Simulation summary

- CsVMo2O8 [No. 147]: HSE06 (remark: doubtful) computed widest gap near the Fermi level 1.854 eV
- Ta2WTe6 [C2/m]: LDA density of states within about 0.4 eV of the Fermi level 0.348 states/eV per atom
- La2IrAg [R-3m], (11-20) surface, 6.3 Å film: HSE06 (remark: doubtful: it includes the strain energy of another functional's geometry) surface energy 0.92 J/m2
- Pb2Sn4S3Se3 [No. 164]: PBEsol shear modulus (Hill average) 31.95 GPa, Young's modulus (Hill average) 80.93 GPa, elastic constant C11 98.58 GPa, elastic constant C12 29.59 GPa, elastic constant C13 45.24 GPa, elastic constant C33 82.49 GPa
- MoCuAl4 [P4/mmm], Mn substituting for Cu, 1 in 4: r2SCAN+rVV10 density of states within about 0.4 eV of the Fermi level 0.497 states/eV per atom, spin polarisation near the Fermi level -6.33 %, net spin moment of the cell 4.871 μB, largest spin moment on one atom 3.211 μB
- La9Co2Sn3 [No. 164], neutral point defect V_Co, 28-atom cell: HSEsol density of states within about 0.4 eV of the Fermi level 0.771 states/eV per atom
- InGa3N4 [No. 121]: HSE06 computed band gap 2.17 eV; vs experimental value: In0.25Ga0.75N (alloy, wurtzite, P63mc): band gap = 2.71 eV (film, spectroscopic ellipsometry)
- SrGaSb [No. 62], (010)-oriented surface, 9.7 Å film: PBEsol electron affinity 3.63 eV
- MoAlB4 [Immm], F substituting for B, 1 in 16: HSE06 density of states within about 0.4 eV of the Fermi level 0.184 states/eV per atom
- YRhGe [No. 62], (110)-oriented surface, 3.6 Å film: MACE-MPA-0 (machine-learned potential) surface energy 1.32 J/m2
- CdSnSiO5 [No. 15]: BLYP computed widest gap near the Fermi level 2.436 eV, computed gap between filled and empty levels 2.436 eV
- NiAs-type TiSe, point defect Cu_Ti, 1 in 18: vdW-DF3-opt1 substitution energy 2.33 eV
- KNiAu3C6N6 [No. 149], point defect Ge_C, 1 in 12: r2SCAN net spin moment of the cell 4 μB, largest spin moment on one atom 1.697 μB
- LiAuH2 [R-3m]: r2SCAN+D3(BJ)-ATM mean electron mass 0.10 m_e
- Bi2InS4I [No. 12], (010)-oriented surface, 3.9 Å film: LDA ionization energy 6.28 eV
- Zr6AuGa [No. 200], neutral point defect V_Ga, 32-atom cell, from the pure elements: PET-MAD-S 1.6 (machine-learned potential) defect formation energy 3.43 eV